{"compound": "stannite-type copper zinc germanium selenide", "system": "-1% biaxial strain in the (001) plane", "method": "HISS", "volume [Å³/atom]": 22, "experimental value": "unstrained Cu2ZnGeSe4 (I-42m): volume 21.73 Å³/atom (diffraction)"}
{"compound": "orthorhombic CdBe2S2Se", "space_group": "Imm2", "system": "-1.6% uniaxial strain along [100]", "method": "PET-OMAD-S (machine-learned potential)", "volume [Å³/atom]": 18}
{"compound": "cubic TaAlRu4", "space_group": "F-43m", "method": "r²SCAN+rVV10", "volume [Å³/atom]": 15}
{"compound": "rhombohedral Ge3C", "space_group": "R3m", "method": "SCAN+rVV10", "volume [Å³/atom]": 17}